Calculated properties

[DFT (r2SCAN)] PdCs2I6(100) surface (I4/mmm, tetragonal), 17.7 Å film: mean nearest-neighbour distance = 2.980 angstrom, z_max − z_min of the slab's atomic positions = 17.32 angstrom, separation of the closest pair of atoms = 2.650 angstrom
[GFN1-xTB (tight binding)] Pb3SeTe2 (I4/mmm, tetragonal): atomic volume = 28.7 Å^3/atom
[DFT (PBE)] RhRu3 (Pmmn, orthorhombic): mean density of states in a window of roughly ±0.2 eV centred on EF = 1.013 states/eV per atom
[rVV10] NbTa3S8 (P-3m1, trigonal), 2D form, 2 layers: work function Φ = 5.34 eV
[WC] MoCo2B4, (001) film, about 12 Å thick, with Ru for the outermost Co: work function Φ = 5.12 eV
[DFT (r2SCAN)] HfTiO4 (hafnium titanate) (Pmc21, orthorhombic), N on the O site (N(O)) (next to 2 Ti), 6.25% N: net spin magnetisation per cell = 1 μ_B, largest single-site spin moment (m_max) = 0.565 μ_B
[DFT (PBEsol)] LaNi2Si (R-3m), (11-20) surface, 4.0 Å film: work function Φ = 3.78 eV
[DFT (PBEsol)] Ge7SnSi2 (Imm2, orthorhombic): enthalpy of formation = 0.04 eV atom⁻¹
[PBE+D3(BJ)] Bi4S3Te3 (C2/m, monoclinic), 2D form, 1 layer: calculated direct band gap = 0.766 eV [measured: bulk Bi2Te1.5S1.5 (alloy, R-3m): band gap = 0.2 eV (ARPES at 10-80 K)]
[PBE+rVV10L] Ga2SeS (R3m), sheet, 1 layer (remark: doubtful): valence band maximum below the vacuum level = 6.21 eV
[HSE06@PBE] wurtzite gallium monoarsenide(10-10) surface (P63mc, hexagonal), 10.3 Å film: calculated direct band gap = 1.742 eV [measured: bulk GaAs (F-43m): band gap = 1.43 eV (bulk)]
[DFT (LDA)] AlAs, (110) film, about 12 Å thick, with P for the outermost As: valence band maximum below the vacuum level = 5.44 eV
[rev-vdW-DF2] NbInTl4S6 (Cm, monoclinic): enthalpy of formation = -0.65 eV atom⁻¹
[DFT (PBEsol)] Sn2AuPd, (10-10)-cut slab, about 15 Å thick, with In for the outermost Sn: work function Φ = 4.04 eV
[DFT (r2SCAN)] Pd3PtSi3Ge (Cc, monoclinic): enthalpy of formation = -0.53 eV atom⁻¹
[DFT (PBEsol)] NiCoSi4 (P4/mmm, tetragonal), neutral Ni monovacancy (V(Ni)), 24-atom cell: mean density of states in a window of roughly ±0.4 eV centred on EF = 0.240 states/eV per atom
[PET-OMat-S (machine-learned potential)] Al3GaB2As6 (Cm, monoclinic): arithmetic mean of the Voigt and Reuss shear moduli = 49.35 GPa, aggregate Young's modulus Y (VRH) = 122.5 GPa, highest Gamma-point phonon wavenumber of the calculated cell = 585.7 cm⁻¹, Poisson's ratio (Voigt–Reuss–Hill average) = 0.241, Vickers hardness (empirical model) = 7.452 GPa, polycrystalline longitudinal elastic wave velocity vl = 5.812 km s⁻¹
[DFT (PBE)] Cd2AsI(11-20) surface (R3m, rhombohedral), 4.5 Å film (remark: doubtful: it includes the strain energy of another functional's geometry): E_surf = 0.19 J/m2
[PET-OMAD-S (machine-learned potential)] PdTeSe(11-20) surface (P3m1, trigonal), 3.9 Å film: E_surf = 0.57 J/m2
[DFT (PBEsol)] IrMn3(0001) surface (P63/mmc, hexagonal), 8.0 Å film (remark: doubtful): E_surf = 3.08 J/m2
[PET-OMat-S (machine-learned potential)] AlGaPSb(11-20) surface (P3m1, trigonal), 4.1 Å film: E_surf = 0.37 J/m2
[DFT (r2SCAN)] GaInN2 (R3m, rhombohedral): cell length a = 3.359 angstrom, lattice parameter c = 16.59 angstrom
[SCAN] Ga2AlSb3 (P3m1), Zn substituting for Al, 1 in 4: calculated highest occupied to lowest unoccupied eigenvalue gap = 0.000 eV
[revPBE+D3(BJ)] In2SeS (P3m1, trigonal), 2D form, 2 layers: conduction band minimum below the vacuum level = 4.16 eV
[DFT (r2SCAN)] SnGe (F-43m, cubic), neutral Sn monovacancy (V(Sn)), 32-atom cell: mean density of states in a window of roughly ±0.4 eV centred on EF = 0.261 states/eV per atom
[HSE06@PBE] corundum (aluminum(III) oxide): calculated width of the largest electronic gap close to EF = 7.678 eV, calculated highest occupied to lowest unoccupied eigenvalue gap = 7.678 eV [measured: band gap = 9.0 eV]
[DFT (PBEsol)] TaSi3C2Ge2(11-20) surface (P3m1, trigonal), 5.1 Å film: mean nearest-neighbour distance = 1.999 angstrom, z_max − z_min of the slab's atomic positions = 4.649 angstrom, separation of the closest pair of atoms = 1.774 angstrom
[DFT (PBEsol)] bcc elemental iron (Im-3m, cubic): atomic volume = 11.0 Å^3/atom [measured: volume = 11.77 Å³/atom (300 K, diffraction)]
[PET-MAD-S 1.6 (machine-learned potential)] Zn2AsI (P3m1): atomic volume = 27.6 Å^3/atom
[DFT (PBE)] YSc5N6 (P-3m1): mean density of states in a window of roughly ±0.4 eV centred on EF = 0.035 states/eV per atom
[DFT (PBE)] HfGeSi4N8 (P1): calculated bandgap energy = 2.45 eV
[DFT (PBEsol)] Rh (elemental rhodium) (Fm-3m, cubic), (110) face, 6.7 Å film: E_surf = 2.84 J/m2